Computed values

crystal; symmetry; system; lab value; theory; remark; result
Cu2PdH2; I4/mmm; -; -; GGA-PBEsol; -; formation enthalpy 0.01 eV per atom
GaAl2As3; P3m1; -; -; PET-OMAD-S (machine-learned potential); -; "Voigt–Reuss–Hill shear modulus 36.54 GPa; VRH Young's modulus 92.54 GPa; polycrystalline Poisson's ratio ν (Hill average) 0.266; H_V (empirical estimate) 5.518 GPa; longitudinal sound speed in the polycrystalline material 5.213 km/s; transverse elastic wave velocity in the polycrystal 2.943 km/s"
B4PN3; Cm; -; -; GGA-PBEsol; -; low-frequency dielectric constant 8.9
AgI; F-43m; -; band gap 2.8 eV (zincblende); HSE03; -; calculated E_g (direct) 2.283 eV
Li2MgZnAs2; P-4m2; -; -; GGA-PBEsol; -; "transverse elastic wave velocity in the polycrystal 3.212 km/s; elastic Debye temperature θ_D 401.6 K"
KTaO3; Pm-3m; at 15 GPa; -; GGA-PBEsol; doubtful; m_h* (harmonic average over directions) 1.375 m_e
YAlN2; P3m1; -1.5% biaxial strain in the (0001) plane; -; PBEsol+SOC; -; calculated VBM–CBM gap 1.73 eV
Al2SbAs; P-4m2; -; -; revPBE+D3(BJ); doubtful: it includes the strain energy of another functional's geometry; energy of mixing ΔE_mix (reference states: AlAs and AlSb, both in space group F-43m) 32.00 meV per atom
zincblende ZnO; -; +1.5% equibiaxial strain in (111); unstrained ZnO (zinc blende, F-43m): band gap 3.27 eV; GW (G0W0@PBE); -; calculated VBM–CBM gap 1.70 eV
NaCl-type YSe; -; -; -; PET-OMAD-S (machine-learned potential); -; polycrystalline Poisson's ratio ν (Hill average) 0.358
zinc-blende ZnS; F-43m; -1.5% biaxial strain in the (001) plane; unstrained ZnS (zincblende, F-43m): hole mass 0.59 m_e (300 K); DFT-LDA; -; "m_h* (harmonic average over directions) 0.348 m_e; strain-induced change in total energy 3.116 meV per atom"
KLiTe; P4/nmm; 4 GPa; KLiTe (P4/nmm) at ambient pressure: volume 30.12 Å³/atom (diffraction); vdW-DF-C09; -; mean atomic volume 25.5 Å^3/atom
LiCd2P2; I4/mmm; on the lattice of LiCu2P2; -; r²SCAN; -; "density of states N(E) averaged over approximately E_F ± 0.2 eV 0.331 states/eV per atom; unscreened plasma energy averaged over polarisation directions 5.190 eV; unscreened plasma energy in the basal plane 3.852 eV; c-axis Drude plasma frequency 7.151 eV; direction-averaged resistivity scaling figure of merit (ρ_0λ) 13.98 10⁻¹⁶ Ω m²; basal-plane ρλ 23.90 10⁻¹⁶ Ω m²"
SrZnSbF; P4/nmm; -; -; GGA-PBEsol; -; bulk modulus B 51 GPa
YGaN2; P3m1; -2.25% equibiaxial strain in (11-20); -; DFT-LDA; -; CBM effective mass 0.15 m_e
ScGaN2; R-3m; -; -; PET-OMAD-S (machine-learned potential); -; "Voigt–Reuss–Hill shear modulus 97.48 GPa; VRH Young's modulus 254.7 GPa; elastic stiffness constant C11 424.5 GPa; elastic stiffness constant C12 143.2 GPa; elastic stiffness constant C13 106.8 GPa; elastic stiffness constant C33 412.9 GPa"